First-principles data

ZrSn3S6Te2 (P3m1, trigonal) / r²SCAN+D3(BJ) / computed band gap 0.00 eV
RbNbP2O8 (C2/m) / r²SCAN0 / computed smallest direct gap 5.464 eV
Ga2F3 (C2/m, monoclinic) / PBEsol / median optical excitation energy 5.029 eV
CdZnSSe (R3m, rhombohedral), shear strain of +2.25% between the [1-100] and [0001] directions / r²SCAN / computed band gap 1.26 eV; vs experiment: Cd0.5Zn0.5S0.5Se0.5 (wurtzite, P63mc): band gap = 2.43 eV (film, 300 K, optical transmission)